Simulation summary

| crystal | space group | case | experiment | method | volume per atom [Å³ per atom] |
|---|---|---|---|---|---|
| Br2 Li1 Rb1 | Immm, orthorhombic | uniaxial strain ε = -1.5% along [100] | unstrained Br2 Li1 Rb1 (Cmcm): volume = 31.56 Å³/atom (diffraction) | MACE-MPA-0 (machine-learned potential) | 33 |
| bismuth oxyselenide (Bi2O2Se) | I4/mmm, tetragonal | - | volume = 18.49 Å³/atom (diffraction) | optB88-vdW | 20 |
| Al4 Ga1 In1 N3 P3 | Cm, monoclinic | uniaxial strain ε = -1.5% along [100] | - | HSE | 16 |
| Mg5 S1 Se4 | Immm, orthorhombic | under 2 GPa pressure | - | PET-OMAD-S (machine-learned potential) | 19 |
| Ba1 Mg1 Mo1 O6 Sr1 | F-43m, cubic | - | - | GGA-PBEsol | 13 |
| Ga6 In1 Sb7 | R3m, rhombohedral | - | - | PET-OMAD-S (machine-learned potential) | 29 |
| Si7 Sn1 | I-42m, tetragonal | under 4 GPa pressure | - | vdW-DF3-opt1 | 21 |
| Sr2HgMoO6 | I4/m | - | - | r2SCAN+D3(BJ) | 14 |
| Al1 Cu1 Mg2 Se4 | I-42m, tetragonal | +1.5% isotropic strain within the (100) plane | - | GGA-PBEsol | 24 |
| Ge4 Ti1 W1 | F222, orthorhombic | - | - | PET-OMAD-S (machine-learned potential) | 15 |
| Ca2HfZrSb3P | Pm | - | - | r²SCAN | 26 |
| Mn2Co3Al | Cmmm | - | - | GGA-PBEsol | 11 |